## V2BiCs3O8 (P-3m1, No. 164)
r²SCAN results
theoretical energy band gap: 3.83 eV

## Be2PoTe (I-42d, No. 122)
HSE results
theoretical energy band gap: 2.37 eV

## Na4RuIr3Si4 (P-42m)
r²SCANh results
theoretical energy band gap: 0.00 eV

## MoLa2O6 (I41/acd, No. 142)
HSE results
theoretical energy band gap: 4.00 eV
measured: optical gap = 3.65 eV (at an unstated temperature, by reflection spectroscopy, on a powder)

## Bi29In31O (P1, No. 1)
r²SCAN+rVV10 results
theoretical energy band gap: 0.00 eV

## Na2AsSe2S (C2/m, No. 12)
HSE results
theoretical energy band gap: 2.24 eV

## Dy2Si9B36C (Cm, No. 8)
HSE results
remark: 4f levels left out
theoretical energy band gap: 1.84 eV

## wurtzite beryllium selenide
G0W0 with spin-orbit coupling results
theoretical energy band gap: 4.70 eV
measured: BeSe (adamantine, F-43m): band gap = 4.3 eV (300 K)

## AlZn2MgCuSe2S3 (C2221, No. 20)
HSE results
theoretical energy band gap: 2.76 eV

## Zr6CsBCl14 (Cmce, No. 64)
HSE results
theoretical energy band gap: 1.82 eV

## AlHg2Pd2 (Cmmm, No. 65)
r²SCAN results
theoretical energy band gap: 0.00 eV

## FeRhPt4 (P2/m)
r²SCAN results
theoretical energy band gap: 0.00 eV

## L12-ordered PtFe3
r²SCAN results
theoretical energy band gap: 0.00 eV

## Pd11Ag24Te (Cm)
r²SCAN results
theoretical energy band gap: 0.00 eV

## Pd6AsS (Pmc21, No. 26)
HSE results
theoretical energy band gap: 0.00 eV

## AuCu11Sr3RbO16 (Cm, No. 8)
HSE results
theoretical energy band gap: 2.31 eV